DFT results

At the DFT-r2SCAN level, Ba2BiNbO6 (Fm-3m, No. 225) shows a net spin moment of 0.00 μB per atom. At the DFT-HSE06 level, MgZnF4 (I4_1/a, No. 88) shows a calculated minimum direct band gap of 7.38 eV. Experimentally, CeB2C (R-3m) has a volume of 11.85 Å³/atom (diffraction). According to DFT-r2SCAN, CeB2C (Pmma, No. 51) has a cell volume per atom of 11.8 Å³/atom. According to DFT-PBE, ZrGa4 (Cmmm, No. 65) has a net spin moment of 0.00 μB per atom. According to DFT-PBEsol, BaV2P2 (I4/mmm, No. 139) has a formation energy of -0.90 eV atom⁻¹. At the DFT-HSE06 level, CsNaLa2O4 (P-1, No. 2) shows a calculated band gap of 4.71 eV. According to DFT-r2SCAN, BaZr(BO3)2 (P21/m) has a calculated band gap of 3.92 eV. According to r²SCAN+rVV10, AgTi3Te6 (P-31m) has an elastic shear modulus of 22 GPa and a Young's modulus E of 56 GPa. At the r²SCAN+U level, Mn2VF6 (R3) shows a net spin moment of 0.78 μB per atom. At the r²SCAN+U level, Ca2Ni3F12 (R-3, No. 148) (species: H2O) shows an exothermicity of the H2O uptake reaction of 3.17 eV per molecule and a H2O uptake by weight in the first reaction step of 3.7 %. According to r²SCAN+U, Cs2AgCrBr6 (Fm-3m) has a density of 4.79 g/cm³ and a formation energy ΔEcp relative to the most competing phases of 11 meV/atom. According to DFT-HSE06, CsK3O2 (R-3m, No. 166) has a calculated band gap of 1.96 eV. At the DFT-PBE level, CsAuO2 (Pnma, No. 62) shows a formation energy of -0.81 eV atom⁻¹. According to DFT-r2SCAN, LiMn2Ge (P4/mmm) has a current spin polarization along the optimal direction of 29 %, a largest altermagnetic band splitting of 1.52 eV, a mean altermagnetic band splitting of 0.470 eV and an energy gain of the most stable altermagnetic configuration over the lowest non-altermagnetic one of 129.2 meV per magnetic atom. According to DFT-PBE, MnFe3Co2Si2 (P-4m2) has a largest atom-resolved magnetic moment of 2.64 μB, a magnetisation μ0M of 1.19 T, an absolute DOS spin polarization at EF of 94 % and an energy advantage of parallel spin alignment over the best alternative arrangement of 94 meV per magnetic atom. According to DFT-HSE06, Cs3BAsP (Cc, No. 9) has a calculated minimum direct band gap of 2.38 eV, a density of 3.67 g/cm³ and a formation energy ΔEcp relative to the most competing phases of -1 meV/atom.